Simulation summary

| Formula | Symmetry | System | experiment | Method | Remark | Result |
|---|---|---|---|---|---|---|
| sudburyite (PdSb) | - | - | volume 20.10 Å³/atom (diffraction) | PET-OMAD-S (machine-learned potential) | - | volume per atom 20.2 Å³/atom |
| K2Te | No. 225 | - | - | DFT-PBEsol | - | electron effective mass 0.29 m_e |
| ScGaN2 | R-3m | - | - | PET-OMAD-S (machine-learned potential) | - | elastic constant C44 77.65 GPa; Poisson's ratio (Voigt–Reuss–Hill average) 0.306; polycrystalline P-wave velocity 7.785 km s⁻¹; aggregate shear-wave velocity V_S 4.113 km s⁻¹; Θ_D (elastic) 629.6 K |
| Hf2CN | No. 164 | - | - | DFT (r2SCAN) | - | volume per atom 12.1 Å³/atom |
| ScSe | Fm-3m | on the lattice of ScS | - | DFT-PBEsol | - | elastic constant C44 25.48 GPa; ħω_p (directional average) 6.818 eV; ρ × λ (directional average) 8.712 10⁻¹⁶ Ω m²; Poisson's ratio (Voigt–Reuss–Hill average) 0.326 |
| calcite-type InBO3 | - | - | - | mBJ | - | calculated minimum direct band gap 5.403 eV |
| rutile SnO2 | P42/mnm | at 12 GPa | SnO2 (P42/mnm) at ambient pressure: electron mass 0.3 m_e (density-of-states) | DFT-PBE | - | electron effective mass 0.21 m_e |
| bcc V | - | under biaxial strain of +1.5% in the (110) plane | - | optB88-vdW | - | electronic density of states near the Fermi level (within about 0.2 eV) 1.812 states/eV per atom; ⟨v_F⟩ 3.891 10⁵ m/s; energy relative to the unstrained structure 2.017 meV/atom; half-trace of the in-plane stress tensor (compression negative) 1.217 GPa |
| antifluorite Li2Te | - | +2.4% uniaxial strain parallel to [111] | - | vdW-DF | - | electron effective mass 0.27 m_e |
| ZrMo | No. 221 | in the TiMo lattice | - | DFT (r2SCAN) | doubtful | EPC constant λ 1.882; mean free path l_e of conduction electrons at 300 K 2.420 nm |
| Heusler NbNi2Ga | - | - | - | DFT-PBEsol | - | electronic density of states near the Fermi level (within about 0.2 eV) 0.604 states/eV per atom; ⟨v_F⟩ 3.286 10⁵ m/s; arithmetic mean of the Voigt and Reuss shear moduli 43.93 GPa; polycrystalline Young's modulus (Hill) 123.0 GPa; elastic constant C11 224.4 GPa; elastic constant C12 195.4 GPa |
| Cu3Rh | Pm-3m | - | - | DFT-PBE | - | electronic density of states near the Fermi level (within about 0.4 eV) 0.841 states/eV per atom; frequency of the highest optical mode at Γ in the computed cell 238.2 1/cm; enthalpy of mixing ΔH_mix with respect to pure Fm-3m rhodium and Fm-3m copper 50.13 meV/atom |